First-principles data

formula & space group & system & expt. & theory & remark & result \\
\hline
Ta$_2$CrFe & Fm$\bar{3}$m & +1% (001) biaxial strain & - & DFT (LDA) & - & density of states N(E) averaged over approximately E$_F$ ± 0.2 eV 0.556 states/eV per atom; mean carrier speed at the Fermi energy 2.962 10⁵ m/s; total energy per atom referenced to zero strain 4.534 meV per atom; ⟨σ$_∥$⟩ (tension positive) 5.305 GPa \\
GaAuPt & P6$_3$/mmc & - & - & MACE-MPA-0 (machine-learned potential) & without LO-TO splitting & maximum zone-center phonon frequency (no LO-TO splitting) 182 1/cm \\
Sn$_2$GaAuBa & I4mm & - & - & DFT-PBEsol & without LO-TO splitting & maximum zone-center phonon frequency (no LO-TO splitting) 194 1/cm \\
Ga$_{3}$AlInBi$_{3}$Sb$_{2}$ & P1 & - & - & r2SCAN+SOC & doubtful: it includes the strain energy of another functional's geometry & ΔH$_f$ -0.1 eV/atom \\
SnZnKRb & P2$_1$/m & +3.6% biaxial (001) strain at constant perpendicular cell length & - & r2SCAN+D3(BJ)-ATM & - & theoretical energy gap 0.6 eV \\
CdZn$_3$O$_2$S$_2$ & C2 & biaxially strained by +1% in the (001) plane & - & HSE03 & - & volume per atom 17 Å^3/atom \\
ordered Sc$_{0.5}$In$_{0.5}$N & P-4m2 & - & - & DFT-HSE06 & - & theoretical energy gap 2.3 eV \\
SiO$_2$ & Ibam & -1.2% uniaxial strain parallel to [100] & unstrained SiO2 (hexagonal quartz-like): density 2.65 g/cm³ & DFT-r2SCAN & - & a-axis lattice constant 4.791 angstrom; unit-cell parameter b 10.75 angstrom; c 8.929 angstrom; volumetric mass density 2.602 g cm⁻³; ⟨d$_{NN}$⟩ 1.609 angstrom; shortest O–neighbor distance in the first coordination shell 1.606 angstrom \\
CrSiTe$_3$ & R-3 & - & band gap 0.4 eV (layered rhombohedral R-3, single crystal, 300 K, UV-visible absorption) & HISS & - & theoretical energy gap 1.0 eV \\
RaS2 & C2/c & - & - & DFT-PBEsol & - & compression modulus 36 GPa \\
MgGeN$_2$ & Cm & - & - & SevenNet-l3i5+D3(BJ) (machine-learned potential) & - & volume per atom 12 Å^3/atom \\
BiCuBaSe$_3$ & P2$_1$/m & - & - & PET-MAD-S 1.6 (machine-learned potential) & - & isotropic shear modulus μ (Hill approximation) 21.43 GPa; Young's modulus (Voigt–Reuss–Hill average) 54.51 GPa; polycrystalline Poisson's ratio ν (Hill average) 0.272; polycrystalline longitudinal sound velocity 3.293 km/s; S-wave velocity of the polycrystalline material 1.843 km/s; Θ$_D$ (elastic) 200.3 K \\